Calculated properties

1. B3AlP3As (Amm2), under 1.5 GPa: PBEsol V/N 14.0 Å³/atom
2. BaAs3 (C2/m), biaxial ε∥ = -0.8%, (001) plane: r2SCAN V/N 27.8 Å³/atom
3. ordered Si0.5Sn0.5 (R3m): r2SCAN V/N 27.2 Å³/atom
4. L12 Fe3Pt (Pm-3m), biaxial ε∥ = +1.5%, (111) plane: r2SCAN V/N 13.1 Å³/atom [lab value: unstrained Fe3Pt (Pm-3m): volume = 12.97 Å³/atom (diffraction)]
5. HfMoTi2S8 (P3m1): rVV10 V/N 20.0 Å³/atom
6. B5N3P2 (Cm): GFN1-xTB (tight binding) (remark: doubtful) V/N 10.2 Å³/atom
7. CuAu-ordered CuInS2 (P-4m2), +3% biaxial strain in the (110) plane: LC-ωPBE V/N 21.0 Å³/atom [lab value: unstrained CuInS2 (I-42d): volume = 21.22 Å³/atom (diffraction)]
8. SnSi6C (P-42m): HSE06 V/N 18.5 Å³/atom
9. Mg4STe3 (Cm): PBEsol V/N 30.3 Å³/atom
10. Pb5Se4Te (R3m): r2SCANh+SOC V/N 39.7 Å³/atom
11. ordered Mg0.5Zn0.5Ga2O4 (F-43m): PBEsol V/N 10.4 Å³/atom
12. FeCo2NiN (P4/mmm): PBEsol V/N 10.0 Å³/atom
13. HfTa2WO10 (P4mm): PET-OMat-S (machine-learned potential) V/N 14.8 Å³/atom
14. half-Heusler yttrium platinum antimonide: optB88-vdW V/N 24.5 Å³/atom [lab value: volume = 23.05 Å³/atom (diffraction)]
15. K2Li2HfTe4 (C222): PBEsol V/N 33.0 Å³/atom
16. K2NaInI4 (P2/m), +0.75% uniaxial strain along [010]: PET-OMAD-S (machine-learned potential) V/N 39.9 Å³/atom
17. TiGaB (P-6m2), biaxial ε∥ = +1%, (0001) plane: HSE06 V/N 12.3 Å³/atom
18. Ag2LiAsSe4 (I-4): HSE06 V/N 25.4 Å³/atom
19. IrCuAl2 (Cmme): MS0 V/N 13.2 Å³/atom
20. MoSi2-type Ti2Pd: MS-B86bl V/N 16.0 Å³/atom [lab value: volume = 16.00 Å³/atom (diffraction)]
21. BaRhCu2 (R-3m): BEEF-vdW V/N 22.5 Å³/atom
22. Ca3SnSe4 (P4/mmm), biaxial ε∥ = -2.4%, (001) plane: r2SCAN V/N 25.5 Å³/atom
23. K2HfF4Br2 (C2/m): PBEsol V/N 26.6 Å³/atom
24. ordered In0.125Ga0.375Al0.5As (R3m): HISS V/N 23.2 Å³/atom
25. ordered SiZr0.5Ti0.5O4 (Imm2): r2SCAN V/N 9.7 Å³/atom
26. PbHg2ZnTe4 (Pmm2): PBEsol+D3 V/N 34.8 Å³/atom
27. Ta4Nb4NiPd3 (I4mm), under 6 GPa: r2SCAN V/N 16.1 Å³/atom
28. LiTlCl2 (Cmcm): r2SCAN+rVV10+SOC V/N 24.9 Å³/atom
29. HfSiGe2O8 (Cmmm): PBEsol V/N 9.7 Å³/atom
30. CdHg3Zn2Se6 (P1): PBEsol (remark: doubtful: two programs disagree under PBEsol) V/N 26.4 Å³/atom
31. rock-salt cadmium selenide, biaxial ε∥ = +2%, (001) plane: HSE12 V/N 23.5 Å³/atom [lab value: unstrained CdSe (P63mc): volume = 28.05 Å³/atom (diffraction)]
32. 3R-tantalum(IV) sulfide, biaxial ε∥ = +1%, (0001) plane: r2SCAN+rVV10 V/N 19.9 Å³/atom [lab value: unstrained TaS2 (Fmm2): volume = 35.06 Å³/atom (diffraction)]